compound & space group & system & theory & remark & volume [Å³/atom] & measured \\
\hline
MnFePd2Ni4 & P4/mmm & -0.5% biaxial strain in the (001) plane & GGA-PBEsol & - & 12 & - \\
full-Heusler MnCo$_2$Ge & - & - & SevenNet-0 (machine-learned potential) & - & 12 & - \\
Ba4ZnAg2Al & Pmm2 & Pmm2 order with 0% unlike pairs & r²SCAN & - & 37 & - \\
TiVN2 & R-3m & +1.2% uniaxial strain along [11-20] & PET-OMAD-S (machine-learned potential) & - & 9 & - \\
Hf5Hg4Al & P4/mmm & - & MS-B86bl & - & 20 & - \\
TaNb$_2$MoS$_8$ & Pmm2 & 1 GPa & GFN1-xTB (tight binding) & doubtful: this method may have relaxed the cell to another structure than the given one & 16 & - \\
CoGeO$_2$ & Cm & - & rev-vdW-DF2 & not the ground state & 11 & - \\
MnRh$_2$In$_4$ & P4/mmm & - & MACE-MPA-0 (machine-learned potential) & - & 19 & - \\
Co2Cu3 & R-3m & - & HSEsol & - & 11 & - \\
S$_2$As$_2$O$_9$ & P2$_1$/c & 1.5 GPa & r2SCAN+D3(BJ) & - & 13 & S2As2O9 (P21/c) at ambient pressure: volume = 14.13 Å³/atom (diffraction) \\
Ni$_8$Al$_2$P & Immm & - & r²SCAN & - & 11 & - \\
TiZr$_3$S$_4$Se$_4$ & P3m1 & uniaxial strain ∥ [1-100]: -1% & HSE06+D3 & - & 23 & - \\
SbN$_9$ & R-3 & - & HSE06+D3 & - & 15 & - \\
La$_6$In$_2$GaGe & F222 & - & r2SCAN+SOC & - & 30 & - \\
TaV$_2$Ni$_6$Mg$_3$ & Cmmm & - & HISS+SOC & - & 13 & - \\
MoSi$_4$C$_5$ & R3m & - & MACE-MPA-0 (machine-learned potential) & - & 11 & - \\
ordered Zr$_{0.75}$Ti$_{0.25}$O$_2$ & I-42m & biaxial ε$_∥$ = +0.8%, (001) plane & r²SCAN & - & 11 & - \\
HfZrW$_2$Si$_4$ & Pmmm & - & PET-OMat-S (machine-learned potential) & - & 16 & - \\
Al5P2Bi3 & Imm2 & - & MACE-MPA-0 (machine-learned potential) & - & 27 & - \\
La2Cu2O5 & Pbam & -2.4% biaxial strain in the (001) plane & MACE-MPA-0 (machine-learned potential) & - & 12 & unstrained La2Cu2O5 (Pbam): volume = 12.53 Å³/atom (diffraction) \\
Sc$_2$InGa$_2$N$_5$ & R3m & - & r²SCAN & - & 11 & - \\
MnFe$_5$Al$_4$ & P4/mmm & - & SevenNet-l3i5 (machine-learned potential) & - & 12 & - \\
BeZn4Se3Te2 & Imm2 & - & r²SCAN & - & 24 & - \\
Pb$_2$Cd$_2$SnSe$_5$ & R3m & R3m atomic arrangement with 12% mixed pairs & PET-OMat-S (machine-learned potential) & - & 27 & - \\